Simulation summary

WTa2S6 in Cm, no. 8 by PBE+D3(BJ) → lattice constant a 5.640 Å, lattice constant b 9.770 Å, lattice constant c 6.219 Å, density 7.506 g/cm³, mean distance to the nearest neighbour 2.427 Å, β of the conventional cell 107.6 °
Cd3Y in Fm-3m, no. 225, at 3 GPa by r²SCAN → lattice constant a 7.040 Å, density 8.111 g/cm³, mean distance to the nearest neighbour 3.049 Å [experimental value: Cd3Y (Fm-3m) at ambient pressure: a = 7.412 Å (diffraction)]
Li4CoZnIn2 in R3m by PBEsol → lattice constant a 4.401 Å, lattice constant c 21.75 Å, density 5.214 g/cm³, mean distance to the nearest neighbour 2.639 Å, shortest distance from In to its first shell of neighbours 2.595 Å, longest distance from In to its first shell of neighbours 3.204 Å
MgGe2SnTe5 in P3m1, no. 156, -1.5% uniaxial strain along [0001] by rev-vdW-DF2 → lattice constant a 4.281 Å, lattice constant c 16.08 Å, density 6.027 g/cm³, mean distance to the nearest neighbour 2.935 Å, shortest distance from Te to its first shell of neighbours 2.828 Å, longest distance from Te to its first shell of neighbours 3.239 Å
NbTa2Si6 in C222, no. 21, -0.5% biaxial strain in the (001) plane by PBE → lattice constant a 4.783 Å, lattice constant b 8.288 Å, lattice constant c 6.611 Å, density 7.899 g/cm³, mean distance to the nearest neighbour 2.583 Å, shortest distance from Nb to its first shell of neighbours 2.613 Å
ordered Zr0.75Hf0.25O2 in Pmm2, no. 25, +1.5% uniaxial strain along [100] by PBEsol → lattice constant a 3.632 Å, lattice constant b 7.093 Å, lattice constant c 5.159 Å, density 7.247 g/cm³, mean distance to the nearest neighbour 2.070 Å, shortest distance from Hf to its first shell of neighbours 2.056 Å
InBSb2 in R3m, no. 160, at 4.5 GPa by r²SCAN → lattice constant a 4.021 Å, lattice constant c 20.96 Å, density 6.265 g/cm³, mean distance to the nearest neighbour 2.397 Å, shortest distance from In to its first shell of neighbours 2.681 Å, longest distance from In to its first shell of neighbours 2.746 Å
SC16 GaAs, at 2 GPa by PBEsol → lattice constant a 6.866 Å, density 5.937 g/cm³, mean distance to the nearest neighbour 2.417 Å, shortest distance from As to its first shell of neighbours 2.417 Å, longest distance from As to its first shell of neighbours 2.473 Å, change in volume -2.728 % [experimental value: GaAs (zincblende, F-43m) at ambient pressure: density = 5.316 g/cm³ (300 K)]
NbFeSn2O6 in P4/mmm, no. 123, at 1.5 GPa by PBEsol → lattice constant a 3.922 Å, lattice constant c 7.753 Å, density 6.715 g/cm³, mean distance to the nearest neighbour 2.064 Å, shortest distance from Fe to its first shell of neighbours 1.901 Å, longest distance from Fe to its first shell of neighbours 1.961 Å
TiHfMg4O8 in P222_1, no. 17, +0.8% biaxial strain in the (001) plane by r²SCAN → lattice constant a 6.090 Å, lattice constant b 6.122 Å, lattice constant c 8.426 Å, density 4.774 g/cm³, mean distance to the nearest neighbour 1.980 Å, shortest distance from Hf to its first shell of neighbours 2.026 Å
AlGaNAs in P3m1, no. 156, -0.75% uniaxial strain along [0001] by PBE → lattice constant a 3.565 Å, lattice constant c 6.003 Å, density 4.665 g/cm³, mean distance to the nearest neighbour 2.104 Å, shortest distance from As to its first shell of neighbours 2.344 Å, longest distance from As to its first shell of neighbours 2.489 Å
SrC2-I, +1% uniaxial strain along [001] by PBE → lattice constant a 4.112 Å, lattice constant c 6.874 Å, density 3.190 g/cm³, mean distance to the nearest neighbour 1.777 Å, shortest distance from C to its first shell of neighbours 1.263 Å, longest distance from C to its first shell of neighbours 1.263 Å [experimental value: unstrained SrC2 (I4/mmm): a = 4.11 Å, density = 3.26 g/cm³ (X-ray density)]
RuTiHf2N4 in Pmmm, no. 47, at 4 GPa by PBE → lattice constant a 3.149 Å, lattice constant b 4.423 Å, lattice constant c 6.140 Å, density 10.91 g/cm³, mean distance to the nearest neighbour 2.177 Å, shortest distance from Hf to its first shell of neighbours 2.176 Å
Sn3Pb2Gd in P-42_1m, no. 113 by PBE+U → lattice constant a 6.159 Å, lattice constant c 13.38 Å
Cr2MnCGe in I4/mcm, no. 140 by PBE → lattice constant a 5.337 Å, lattice constant c 8.018 Å
Co4TmGe2 in P4_2/mnm, no. 136 by PBE → lattice constant a 7.218 Å, lattice constant c 3.689 Å